formula & space group & case & method & remark & result & measured \\
\hline
CsSnPBr$_{6}$ & P312 & - & HSE06 hybrid DFT & - & mean electron effective mass 0.68 m_e & - \\
Lu$_{2}$Ge$_{2}$O$_{5}$ & P$\bar{3}$m1 & - & r2SCAN meta-GGA & - & hole mass (harmonic mean over directions) 1.552 m_e; median energy of the optical transitions 5.341 eV & - \\
Bi$_{2}$CN$_{2}$O$_{2}$ & P$\bar{3}$m1 & - & DFT (PBEsol) & - & density 7.515 g/cm³; mean distance to the nearest neighbour 1.842 Å; lattice constant a 3.897 Å; lattice constant c 8.233 Å; mean distance from the Bi site to its 7 nearest neighbours 2.470 Å & - \\
2H-MoTe2 & P63/mmc & - & rVV10 & - & calculated smallest direct gap 0.935 eV & smallest direct gap = 1.03 eV (room-temperature photoluminescence) \\
C$_{18}$H$_{10}$F$_{6}$ & P$\bar{1}$ & under an applied pressure of 2 GPa & DFT-LDA & - & volume 8 Å³/atom & C18H10F6 (P-1) at ambient pressure: volume = 10.45 Å³/atom (183 K, diffraction) \\
corundum-type In2O3 & R-3c & +6.75% shear strain between [1-100] and [11-20] & r2SCAN meta-GGA & - & mean electron effective mass 0.19 m_e & unstrained In2O3 (Ia-3): electron mass = 0.3 m_e (density-of-states) \\
intermetallic Ce$_{4}$CuPt$_{3}$In$_{2}$ & Amm2 & - & r2SCAN meta-GGA & - & density of states within about 0.2 eV of the Fermi level 1.754 states/eV per atom & - \\
CrSn$_{2}$O$_{6}$ (chromium tin oxide) & P4$_{2}$/mnm & - & PBEsol+DMFT & - & largest lasting moment of a d shell in the paramagnet 2.007 μB; largest instantaneous moment of a d shell 2.330 μB & - \\
YInPb$_{2}$O$_{7}$ (yttrium indium lead oxide) & Imma & - & PET-OMat-S (machine-learned potential) & - & bulk modulus 133 GPa & - \\
1T-NbS2 & P-3m1 & - & LDA (VWN) & - & density of states within about 0.2 eV of the Fermi level 0.617 states/eV per atom; mean Fermi velocity 4.372 10⁵ m/s & - \\
Na$_{2}$MnSnSe$_{4}$ (sodium manganese tin selenide) & I$\bar{4}$ & uniaxially strained by +2.4% along [001], zero transverse strain & r2SCAN meta-GGA & - & largest spin moment on one atom 4.308 μB & - \\
FrKLuAgCl$_{6}$ & F$\bar{4}$3m & - & r2SCAN meta-GGA & - & onset of strong absorption (10 per μm) 5.019 eV; reflectance at 589 nm 8.319 %; refractive index at 589 nm 1.811; extinction coefficient at 589 nm 0.000; refractive index at 193 nm 2.349; extinction coefficient at 193 nm 0.521 & - \\
BiSe$_{2}$ (bismuth selenide) & P$\bar{1}$ & - & DFT-LDA & doubtful: the gap is so narrow that the bands may be inverted & hole mass (harmonic mean over directions) 0.335 m_e & - \\
Ba$_{3}$Lu$_{2}$Se$_{6}$ (barium lutetium selenide) & I4/mmm & - & MS0 & - & hole mass (harmonic mean over directions) 0.571 m_e & - \\
intermetallic FeIr$_{2}$Zn & R$\bar{3}$m & up-up-down-down spin configuration & AM05 & - & largest spin moment on one atom 2.486 μB & - \\
HfZr$_{4}$CN$_{4}$ & R3m & - & DFT (PBEsol) & - & formation energy -1.8 eV/atom & - \\